[r²SCAN] rhombohedral CdCN2 (space group #166), Ti incorporated on the Cd sublattice, site fraction 1/16: theoretical largest energy gap near the Fermi level = 2.282 eV, theoretical occupied-unoccupied gap = 0.421 eV
[HSE] orthorhombic Ga3Al2As3Sb2 (space group #44), neutral Al vacancy (next to 2 As and 2 Sb), calculated in a cell of 30 atoms: theoretical largest energy gap near the Fermi level = 0.290 eV, theoretical occupied-unoccupied gap = 0.000 eV
[r2SCAN+rVV10] Sr3PbTe4 (space group P4/mmm): theoretical largest energy gap near the Fermi level = 1.657 eV, theoretical occupied-unoccupied gap = 1.657 eV
[rVV10] hexagonal Ta3TeI7 (space group #186), Se incorporated on the I sublattice (site 2 of 3), site fraction 1/28 (remark: doubtful): theoretical largest energy gap near the Fermi level = 0.287 eV
[r2SCAN0] hexagonal Bi2Ge3O9 (space group #176), C incorporated on the O sublattice (next to 1 Ge), site fraction 1/18: theoretical largest energy gap near the Fermi level = 4.125 eV, theoretical occupied-unoccupied gap = 4.125 eV, net μ_spin per cell = 2 Bohr magnetons, largest single-site spin moment (m_max) = 0.871 Bohr magnetons
[r2SCAN+SOC] Pt3TeSe5, sheet: theoretical largest energy gap near the Fermi level = 1.227 eV, theoretical occupied-unoccupied gap = 1.227 eV
[HSE] Al4PAs3 (space group Pm): theoretical largest energy gap near the Fermi level = 2.346 eV, theoretical occupied-unoccupied gap = 2.346 eV
[DFT-LDA] orthorhombic Ba2SiO4 (space group #62), Mg incorporated on the Ba sublattice (20-fold site), site fraction 1/8: theoretical largest energy gap near the Fermi level = 3.824 eV, theoretical occupied-unoccupied gap = 3.824 eV
[HSE] triclinic Pb6STe5 (space group #2), Na incorporated on the Pb sublattice (next to 1 S and 5 Te), site fraction 1/12: theoretical largest energy gap near the Fermi level = 1.070 eV, theoretical occupied-unoccupied gap = 0.000 eV
[r²SCAN] triclinic BaRh2F12 (space group #2): theoretical largest energy gap near the Fermi level = 2.129 eV, theoretical occupied-unoccupied gap = 0.293 eV
[HSE] KFeO2 (space group I-42d): theoretical largest energy gap near the Fermi level = 4.623 eV, theoretical occupied-unoccupied gap = 4.623 eV, largest single-site spin moment (m_max) = 3.870 Bohr magnetons; vs experimental value: KFeO2 (Pbca): ordered moment 3.91 μB (for Fe)
[HSE] rock salt MgO, Ti incorporated on the Mg sublattice, site fraction 1/27: theoretical largest energy gap near the Fermi level = 4.520 eV, theoretical occupied-unoccupied gap = 1.727 eV, net μ_spin per cell = 2 Bohr magnetons, largest single-site spin moment (m_max) = 1.614 Bohr magnetons; vs experimental value: undoped MgO (Fm-3m): band gap 7.83 eV